SrNbO2N (I4/mcm): calculated and measured properties

### Band gap
| source | value | notes |
|---|---|---|
| expt. | 1.8 eV | perovskite, powder, UV-vis diffuse reflectance spectroscopy |
| r2SCAN | 0.61 eV | calculated |
| revPBE0 | 2.08 eV | calculated |
| vdW-DF | 0.28 eV | calculated |
| MS2 | 0.53 eV | calculated |
| vdW-DF3-opt2 | 0.35 eV | calculated |
| PBEsol | 0.32 eV | calculated |
| HSE06 | 1.39 eV | calculated |